DFT results

crystal & space group & method & remark & result & lab value \\
\hline
silver nickelate & C2/m, monoclinic & r²SCAN & the magnetic order is undecided & maximum local magnetic moment 0.90 μB; saturation magnetisation μ_0M_s 0.26 T; spin polarization ratio at the Fermi energy (absolute value) 100 %; energy advantage of parallel spin alignment over the best alternative arrangement 2 meV per magnetic atom & AgNiO2 (2H delafossite, charge-ordered tripled cell, P6322): ordered moment 1.552 μB (for Ni, 4 K, neutron powder diffraction) \\
Fe5Al4 & I4/mmm, tetragonal & r²SCAN & - & maximum local magnetic moment 2.82 μB; saturation magnetisation μ_0M_s 1.25 T; spin polarization ratio at the Fermi energy (absolute value) 40 %; energy advantage of parallel spin alignment over the best alternative arrangement 119 meV per magnetic atom & - \\
TaCoB & Pnma & r²SCAN & the magnetic order is undecided & maximum local magnetic moment 0.37 μB; saturation magnetisation μ_0M_s 0.15 T; spin polarization ratio at the Fermi energy (absolute value) 6 %; energy advantage of parallel spin alignment over the best alternative arrangement 1 meV per magnetic atom & - \\
ScCrV3MoO9 & P-3, trigonal & HSE & - & maximum local magnetic moment 2.37 μB; saturation magnetisation μ_0M_s 0.00 T; energy advantage of parallel spin alignment over the best alternative arrangement -85 meV per magnetic atom & - \\
Co4PdGa2Al3 & P4/mmm, tetragonal & r²SCAN & - & maximum local magnetic moment 0.92 μB; saturation magnetisation μ_0M_s 0.00 T; spin polarization ratio at the Fermi energy (absolute value) 0.00 %; energy advantage of parallel spin alignment over the best alternative arrangement -12 meV per magnetic atom & - \\
GdAg15Hg8CdGe7Te16Se16 & P1, triclinic & r2SCAN+rVV10 & the magnetic order is undecided & maximum local magnetic moment 6.99 μB; saturation magnetisation μ_0M_s 0.04 T; energy advantage of parallel spin alignment over the best alternative arrangement 0.0 meV per magnetic atom & - \\
GeIr2O6 & P-421m, tetragonal & r²SCAN & - & maximum local magnetic moment 0.31 μB; saturation magnetisation μ_0M_s 0.00 T; spin polarization ratio at the Fermi energy (absolute value) 0.00 %; energy advantage of parallel spin alignment over the best alternative arrangement -13 meV per magnetic atom & - \\
ZnCoS2 & I-42d & r2SCAN+rVV10 & - & maximum local magnetic moment 2.24 μB; saturation magnetisation μ_0M_s 0.00 T; energy advantage of parallel spin alignment over the best alternative arrangement -120 meV per magnetic atom & - \\
MnTi3O8 & Cmmm, orthorhombic & r2SCAN+U & - & maximum local magnetic moment 2.60 μB; saturation magnetisation μ_0M_s 0.00 T; energy advantage of parallel spin alignment over the best alternative arrangement -5 meV per magnetic atom & - \\
Na12Fe12Te7SeO48 & R-3, rhombohedral & r2SCAN+rVV10 & - & maximum local magnetic moment 3.66 μB; saturation magnetisation μ_0M_s 0.00 T; energy advantage of parallel spin alignment over the best alternative arrangement -55 meV per magnetic atom & - \\
Gd4SiO4(AsO4)3 & P-4m2, tetragonal & r²SCAN & the magnetic order is undecided & maximum local magnetic moment 6.88 μB; saturation magnetisation μ_0M_s 0.04 T; energy advantage of parallel spin alignment over the best alternative arrangement -9 meV per magnetic atom & - \\
MnMoN2 & Pbcm, orthorhombic & r²SCAN & - & maximum local magnetic moment 3.82 μB; saturation magnetisation μ_0M_s 0.00 T; energy advantage of parallel spin alignment over the best alternative arrangement -305 meV per magnetic atom & - \\
AlIr2O6 & Pbcn & r²SCAN & - & maximum local magnetic moment 0.42 μB; saturation magnetisation μ_0M_s 0.10 T; spin polarization ratio at the Fermi energy (absolute value) 28 %; energy advantage of parallel spin alignment over the best alternative arrangement 7 meV per magnetic atom & - \\
Y5Pd2Au & I4/mcm, tetragonal & r²SCAN & the magnetic order is undecided & maximum local magnetic moment 0.06 μB; saturation magnetisation μ_0M_s 0.04 T; spin polarization ratio at the Fermi energy (absolute value) 2 %; energy advantage of parallel spin alignment over the best alternative arrangement 4 meV per magnetic atom & - \\
Ag15MoI2F12 & C2/m & r²SCAN & the magnetic order is undecided & maximum local magnetic moment 2.81 μB; saturation magnetisation μ_0M_s 0.11 T; energy advantage of parallel spin alignment over the best alternative arrangement -10 meV per magnetic atom & - \\
Sc2V2O7 & Fd-3m, cubic & HSE & - & maximum local magnetic moment 0.80 μB; saturation magnetisation μ_0M_s 0.21 T; energy advantage of parallel spin alignment over the best alternative arrangement 4 meV per magnetic atom & - \\
InIr2O6 & Cmmm, orthorhombic & SCAN & the magnetic order is undecided & maximum local magnetic moment 0.58 μB; saturation magnetisation μ_0M_s 0.18 T; spin polarization ratio at the Fermi energy (absolute value) 39 % & - \\
Pb2NiF6 & I4/mmm, tetragonal & r2SCAN+U+rVV10 & - & maximum local magnetic moment 1.72 μB; saturation magnetisation μ_0M_s 0.00 T; energy advantage of parallel spin alignment over the best alternative arrangement -60 meV per magnetic atom & - \\
LaMnTi2O6 & Pmn21 & r²SCAN & - & maximum local magnetic moment 4.23 μB; saturation magnetisation μ_0M_s 0.10 T; spin polarization ratio at the Fermi energy (absolute value) 98 %; energy advantage of parallel spin alignment over the best alternative arrangement -8 meV per magnetic atom & - \\
iron monoboride & Pnma, orthorhombic & r²SCAN & - & maximum local magnetic moment 2.05 μB; saturation magnetisation μ_0M_s 1.42 T; spin polarization ratio at the Fermi energy (absolute value) 46 %; energy advantage of parallel spin alignment over the best alternative arrangement 7 meV per magnetic atom & FeB (FeB type, Pnma): saturation moment per atom 0.56 μB (bulk magnetic measurements) \\
Cs2Ba25Ti2O28 & P4mm, tetragonal & r2SCAN+rVV10 & - & maximum local magnetic moment 0.07 μB; saturation magnetisation μ_0M_s 0.00 T; spin polarization ratio at the Fermi energy (absolute value) 22 % & - \\
La3Y8Cr4ThN20 & P422, tetragonal & r²SCAN & - & maximum local magnetic moment 0.18 μB; saturation magnetisation μ_0M_s 0.02 T; spin polarization ratio at the Fermi energy (absolute value) 95 %; energy advantage of parallel spin alignment over the best alternative arrangement 4 meV per magnetic atom & - \\
ScTi2O & P4/nmm, tetragonal & r²SCAN & - & maximum local magnetic moment 0.82 μB; saturation magnetisation μ_0M_s 0.00 T; spin polarization ratio at the Fermi energy (absolute value) 0.00 %; energy advantage of parallel spin alignment over the best alternative arrangement -30 meV per magnetic atom & - \\
HgMnTe3O12 & R-3, rhombohedral & r2SCAN+U & - & maximum local magnetic moment 2.71 μB; saturation magnetisation μ_0M_s 0.00 T; energy advantage of parallel spin alignment over the best alternative arrangement -2 meV per magnetic atom & - \\
CsSc4FeIrTe2 & P4/mmm, tetragonal & r²SCAN & - & maximum local magnetic moment 2.02 μB; saturation magnetisation μ_0M_s 0.05 T; spin polarization ratio at the Fermi energy (absolute value) 5 %; energy advantage of parallel spin alignment over the best alternative arrangement 4 meV per magnetic atom & - \\
Ni6OsPt8Zn & I4/mmm, tetragonal & r²SCAN & - & maximum local magnetic moment 0.86 μB; saturation magnetisation μ_0M_s 0.38 T; spin polarization ratio at the Fermi energy (absolute value) 41 %; energy advantage of parallel spin alignment over the best alternative arrangement 27 meV per magnetic atom & - \\
Mn5RuN2 & Cmmm, orthorhombic & r²SCAN & the magnetic order is undecided & maximum local magnetic moment 3.34 μB; saturation magnetisation μ_0M_s 0.46 T; spin polarization ratio at the Fermi energy (absolute value) 24 %; energy advantage of parallel spin alignment over the best alternative arrangement -222 meV per magnetic atom & - \\
barium ruthenate & Pmn21, orthorhombic & r2SCANh & - & maximum local magnetic moment 0.80 μB; saturation magnetisation μ_0M_s 0.00 T & BaRuO3 (3C cubic perovskite, Pm-3m): saturation moment per atom 0.16 μB \\
Zr3MnPd12 & P4/mmm, tetragonal & r²SCAN & the magnetic order is undecided & maximum local magnetic moment 4.28 μB; saturation magnetisation μ_0M_s 0.00 T; spin polarization ratio at the Fermi energy (absolute value) 0.00 %; energy advantage of parallel spin alignment over the best alternative arrangement -1 meV per magnetic atom & - \\
Nb4HSe8 & P63/mmc, hexagonal & r2SCAN+rVV10 & - & maximum local magnetic moment 0.44 μB; saturation magnetisation μ_0M_s 0.00 T; energy advantage of parallel spin alignment over the best alternative arrangement -43.6 meV per magnetic atom & - \\
GdAg24AlRh6F48 & P-1, triclinic & r2SCANh & the magnetic order is undecided & maximum local magnetic moment 6.85 μB; saturation magnetisation μ_0M_s 0.07 T & - \\
NiAl3Si2O10 & P-1 & r²SCAN & - & maximum local magnetic moment 0.86 μB; saturation magnetisation μ_0M_s 0.00 T; energy advantage of parallel spin alignment over the best alternative arrangement -4 meV per magnetic atom & - \\